We ran r2SCAN meta-GGA on monoclinic BiCu₄As₂PS₄ (Pm) and found that its computed band gap is 0.00 eV.
When the (10-10) surface of BaMoS3 (P63/mmc) (17.3 Å film) is calculated with DFT (PBEsol), the computed band gap is 0.00 eV.
We ran PBE+D3(BJ) on trigonal Mo₂W₂Se₆TeS (P3m1) and found that its computed band gap is 0.32 eV.
We ran r2SCAN meta-GGA on the (11-20) surface of trigonal HgCdS₂ (P3m1) (thickness t = 4.2 Å) and found that its computed band gap is 2.15 eV.
When the (001) surface of orthorhombic NiCoFe₂ (Cmcm) (thickness t = 6.2 Å) is calculated with DFT-LDA, the computed band gap is 0.00 eV.
When a sheet of Ge3H is calculated with revPBE, the computed band gap is 0.62 eV.
When the (001) surface of orthorhombic GaScO₃ (Pnma) (thickness t = 10.0 Å) is calculated with HSEsol, the computed band gap is 4.41 eV.
We ran HSE06@PBE on the (010) surface of InGaAl2S6 (Cm) (7.4 Å film) and found that its computed band gap is 1.75 eV.
We ran B3LYP on the (010) surface of orthorhombic Zr₃HfO₈ (Immm) (thickness t = 10.4 Å) and found that its computed band gap is 4.39 eV.
We ran HSE06@PBE on monoclinic BaSe₂ (C2/c) and found that its computed band gap is 1.61 eV.
We ran PBE+rVV10L+U on ZnSe and found that its computed band gap is 1.72 eV. When it is measured, the band gap is 2.8 eV (bulk).
When rhombohedral AlInP₂ (R3m) is calculated with r2SCAN meta-GGA, the computed band gap is 1.58 eV. Measurements on In0.5Al0.5P (zincblende random alloy, F-43m) find a smallest direct gap of 2.6 eV (film, low-temperature optical absorption).
We ran HSE06@PBE on rhombohedral NbTaLiAgO₆ (R3) and found that its computed band gap is 4.27 eV.
We ran PBE0 on Bi2O2Se (I4/mmm) and found that its computed band gap is 1.81 eV.
We ran PW91 on FeAg (P4/mmm) and found that its computed band gap is 0.00 eV.
We ran SCAN on a 2D sheet of monoclinic BiSb₃Se₃Te₃ (Cm) (2-layer slab) and found that its computed band gap is 0.43 eV.
When the (11-20) surface of rhombohedral CSi₃ (R3m) (thickness t = 8.2 Å) is calculated with DFT-LDA, the computed band gap is 0.00 eV.
We ran PBE0@PBE on the (11-20) surface of trigonal GeSi₃ (P3m1) (hydrogen-terminated film, 7.7 Å thick) and found that its computed band gap is 2.94 eV.
We ran DFT (PBEsol) on a 2D sheet of MnCdBrCl₃ and found that its computed band gap is 1.84 eV.
We ran DFT (PBEsol) on the (001) surface of orthorhombic WNb₂ (Fmmm) (thickness t = 20.6 Å) and found that its computed band gap is 0.00 eV.
When the (010) surface of orthorhombic PbMgS₂ (Pmmn) (thickness t = 11.4 Å) is calculated with HSE06@PBE, the computed band gap is 2.17 eV.
We ran DFT (PBE) on a slab cut parallel to the (10-11) plane of Zn₂CaSb₂ (roughly 14 angstroms thick) and found that its computed band gap is 0.34 eV.
When Ba-I is calculated with DFT (PBEsol), the computed band gap is 0.00 eV. In experiments on Ba (Im-3m), the band gap is 0 eV (bcc, a metal, no gap).
We ran HSE06@PBE on a 2D sheet of yellow TlI (4-layer slab) and found that its computed band gap is 2.65 eV. Experimentally, bulk TlI (Cmcm) has a band gap of 2.79 eV.